Computed values

[PET-OMat-S (machine-learned potential)] AuCuGaInSeTe₃ (P1): volume per atom = 29.7 Å^3/atom
[HSE06] tetragonal PbTiO3 (P4mm) (remark: doubtful: it relaxed to a cell whose proportions differ from the given one's by over 8%): volume per atom = 13.5 Å^3/atom [measured: volume 12.68 Å³/atom (298 K, diffraction)]
[MACE-MPA-0+D3(BJ) (machine-learned potential)] Al₂N₅PSi₂Sr₂ (P1): volume per atom = 13.7 Å^3/atom
[r²SCAN] ScV3N4 (Cmmm): volume per atom = 9.2 Å^3/atom
[HISS] Hf-Ti-Au compound HfTi₂Au (P4/mmm): volume per atom = 18.4 Å^3/atom
[PBEsol] As₃Ge₂PSn₂ (C2): volume per atom = 23.4 Å^3/atom
[MACE-MPA-0 (machine-learned potential)] Ag-Zn compound Ag₂Zn (I4/mmm): volume per atom = 16.8 Å^3/atom
[PET-OMat-S (machine-learned potential)] ZnSnF6 (R-3): volume per atom = 14.6 Å^3/atom [measured: volume 13.55 Å³/atom (diffraction)]
[PET-OMAD-S (machine-learned potential)] ZnInCd3 (Cm): volume per atom = 22.2 Å^3/atom
[r2SCAN+rVV10] Ta-Co compound TaCo₅ (Cmmm): volume per atom = 11.5 Å^3/atom
[SevenNet-0 (machine-learned potential)] Rb2SeI4 (I4/mmm): volume per atom = 49.3 Å^3/atom
[r²SCAN] radium lead selenide (RaPbSe₂) (R3̄m): volume per atom = 34.6 Å^3/atom